{"formula": "orthorhombic Ba2 Bi2 Mg1", "sg": "Cmc21", "xc": "BLYP", "hole mass (harmonic mean over directions) [m_e]": 0.204}
{"formula": "tetragonal Co2 Hf1 Si2", "sg": "I4/mmm", "case": "+1% uniaxial strain along [110]", "xc": "vdW-DF", "density of states within about 0.2 eV of the Fermi level [states/eV per atom]": 0.539}
{"formula": "MoNi3", "sg": "Pmmn", "case": "+2.4% biaxial strain in the (001) plane", "xc": "r2SCAN meta-GGA", "volume [Å³/atom]": 11.9, "lab value": "unstrained MoNi3 (Pmmn): volume 11.90 Å³/atom (diffraction)"}
{"formula": "tetragonal Cr4 Ta1 W4", "sg": "I4/mmm", "case": "at 6 GPa", "xc": "PET-MAD-S 1.6 (machine-learned potential)", "volume [Å³/atom]": 13.9}
{"formula": "orthorhombic Ag1 Co2 Cu4 Mg1", "sg": "Pmm2", "xc": "DFT (PBEsol)", "calculated band gap [eV]": 0.00}
{"formula": "tetragonal Ge4 S3 Sn1 Te2", "sg": "I4mm", "xc": "DFT (PBEsol)", "formation energy [eV/atom]": -0.19}
{"formula": "triclinic C17H13F3O5S", "sg": "P-1", "case": "at 1 GPa", "xc": "DD-r2SCANH", "calculated band gap [eV]": 3.36}
{"formula": "monoclinic S1 Te1 Tl1", "sg": "P21/c", "xc": "DFT-LDA", "remark": "doubtful: it includes the strain energy of another functional's geometry", "formation energy [eV/atom]": -0.12}
{"formula": "monoclinic N2 O3 Y6", "sg": "C2/m", "xc": "DFT (PBEsol)", "calculated band gap [eV]": 0.00}
{"formula": "Ca3SiO", "sg": "Pm-3m", "xc": "HSEsol", "calculated smallest direct gap [eV]": 0.426, "lab value": "Ca3SiO (Pnma): band gap 0.87 eV (powder, diffuse reflectance)"}
{"formula": "tetragonal Al2 Co1 Cu3", "sg": "P4mm", "xc": "MACE-MPA-0 (machine-learned potential)", "volume [Å³/atom]": 12.3}
{"formula": "hexagonal Bi1 In2 O6 Sc1", "sg": "P-6m2", "xc": "HSE06 hybrid DFT", "formation energy [eV/atom]": -1.93}
{"formula": "cubic Bi4 Si3", "sg": "P-43m", "xc": "SCAN", "volume [Å³/atom]": 30.7}
{"formula": "monoclinic Ge4 N8 Si1 Sn1", "sg": "Pm", "case": "+5.4% shear strain between [100] and [010]", "xc": "mBJ", "electron effective mass [m_e]": 0.31}
{"formula": "monoclinic F1 H11 Y4", "sg": "Cm", "xc": "r2SCAN meta-GGA", "electron effective mass [m_e]": 0.60}
{"formula": "NiCo2Cu2Al", "sg": "Imm2", "xc": "HSE06 hybrid DFT", "calculated band gap [eV]": 0.00}
{"formula": "Mo6RhPd", "sg": "Pm-3", "xc": "HSE06 hybrid DFT", "formation energy [eV/atom]": 0.10}
{"formula": "Mn7CuO8", "sg": "P4/mmm", "xc": "MACE-MPA-0 (machine-learned potential)", "remark": "not the ground state", "bulk modulus [GPa]": 150}
{"formula": "triclinic Ga2 S2 Se1 Te1 Zn1", "sg": "P1", "case": "+0.8% uniaxial strain along [001]", "xc": "HSE06 hybrid DFT", "lattice constant a [Å]": 5.568, "lattice constant b [Å]": 5.590, "lattice constant c [Å]": 6.643, "density [g/cm³]": 4.606, "mean distance to the nearest neighbour [Å]": 2.374, "shortest distance from Ga to its first shell of neighbours [Å]": 2.305}
{"formula": "monoclinic Mo1 O6 Sr3", "sg": "C2/m", "case": "-2.25% uniaxial strain along [010], other dimensions held", "xc": "evGW0@r2SCAN", "calculated smallest direct gap [eV]": 4.510}
{"formula": "rhombohedral O7 Pb4 S1", "sg": "R3", "xc": "MACE-MPA-0 (machine-learned potential)", "volume [Å³/atom]": 14.3}
{"formula": "monoclinic F6 N1 Nb1 O2", "sg": "C2/m", "case": "on the lattice of VNO2F6", "xc": "mBJ", "calculated band gap [eV]": 4.82}
{"formula": "trigonal Mo3 Nb4 Ni2", "sg": "P-3m1", "case": "-1.5% uniaxial strain along [1-100]", "xc": "r2SCAN meta-GGA", "lattice constant a [Å]": 4.390, "lattice constant c [Å]": 8.336, "density [g/cm³]": 9.176, "mean distance to the nearest neighbour [Å]": 2.636, "shortest distance from Nb to its first shell of neighbours [Å]": 2.622, "longest distance from Nb to its first shell of neighbours [Å]": 3.202}
{"formula": "tetragonal Ge1 Mg2 Pb1 Sr1", "sg": "I4mm", "xc": "DFT (PBEsol)", "formation energy [eV/atom]": -0.40}
{"formula": "tetragonal Ni8 W1", "sg": "I4/mmm", "xc": "DFT (PBEsol)", "elastic constant C33 [GPa]": 331.4, "elastic constant C44 [GPa]": 148.7, "Poisson's ratio (Hill average)": 0.317, "longitudinal speed of sound in a polycrystal [km/s]": 5.899, "transverse speed of sound in a polycrystal [km/s]": 3.051, "elastic Debye temperature [K]": 459.3}
{"formula": "LaFe2Zn2C", "sg": "P4/mmm", "xc": "HSE12", "remark": "doubtful", "volume [Å³/atom]": 15.9}
{"formula": "tetragonal Ge1 I2 O2 Sn1", "sg": "P4mm", "xc": "r2SCAN meta-GGA", "density of states within about 0.2 eV of the Fermi level [states/eV per atom]": 0.339}
{"formula": "orthorhombic Cr1 O4 Pd1", "sg": "Cmmm", "case": "spins parallel", "xc": "DFT (PBEsol)", "density of states within about 0.4 eV of the Fermi level [states/eV per atom]": 0.442, "spin polarisation near the Fermi level [%]": 30.03, "largest spin moment on one atom [μB]": 1.477}
{"formula": "trigonal Cd1 Mg4 Te5", "sg": "P3m1", "xc": "DFT (PBEsol)", "calculated band gap [eV]": 1.56}
{"formula": "triclinic Hg1 Pb3 Te4", "sg": "P1", "xc": "MS-PBEl", "remark": "doubtful", "hole mass (harmonic mean over directions) [m_e]": 0.181}
{"formula": "tetragonal Ca4 Mg1 Sr1", "sg": "P4/mmm", "xc": "DFT (PBEsol)", "elastic constant C33 [GPa]": 19.85, "elastic constant C44 [GPa]": 14.00, "Poisson's ratio (Hill average)": 0.320, "longitudinal speed of sound in a polycrystal [km/s]": 3.844, "transverse speed of sound in a polycrystal [km/s]": 1.978, "elastic Debye temperature [K]": 194.4}
{"formula": "tetragonal N5 Ti4", "sg": "I4/m", "xc": "r2SCAN meta-GGA", "density of states within about 0.2 eV of the Fermi level [states/eV per atom]": 0.230}